Crystal  Symmetry  Case  Method  Remark  Result  observed
Zn₄Mg₃Se₇  #146  -  DFT (r2SCAN)  -  frequency of the lowest Γ-point optical mode (negative values denote imaginary frequencies) 71.21 cm-1  -
Ga3GeCN3  Pm  -  r²SCAN+D3(BJ)-ATM  -  low-frequency dielectric constant 10.2  -
CaPdSn  P4/nmm  -  r²SCAN+rVV10  -  density of states N(E) averaged over approximately EF ± 0.2 eV 0.592 states/eV per atom  -
ordered Hf₀.₅Zr₀.₅O₂  #119  -  mBEEF  -  calculated lowest direct bandgap 4.891 eV  -
ZnCd3SSe2Te  Cm  -  hybrid DFT (HSE06)  -  calculated Eg 1.35 eV  -
galena (lead(II) sulfide)  -  -  DFT (PBEsol)  -  atomic volume 25.7 Å³ per atom  volume = 25.86 Å³/atom (120 K, diffraction)
AgRbF₂  #166  -  vdW-DF2  -  average electron effective mass 0.93 m0  -
magnesium peroxide (MgO₂)  #205  -1.5% uniaxial strain along [001]  WC  without LO-TO splitting  highest phonon wavenumber at q = 0 (without LO–TO splitting) 894 cm-1  -
AgAuBr2Cl2  P-1  -  rVV10  doubtful: the gap is so narrow that the bands may be inverted  directional harmonic mean hole mass ⟨1/mh*⟩⁻¹ 1.099 m0  -
HgZr₂I₂Br₂  #12  -  HISS  -  atomic volume 35.0 Å³ per atom  -
LiNaK₂Se₂  #115  -  hybrid DFT (HSE06)  -  calculated Eg 3.26 eV  -
CuLaO₂  #194  -  PBEsol+D3(BJ)  -  atomic volume 17.3 Å³ per atom  CuLaO2 (R-3m): volume = 18.10 Å³/atom (diffraction)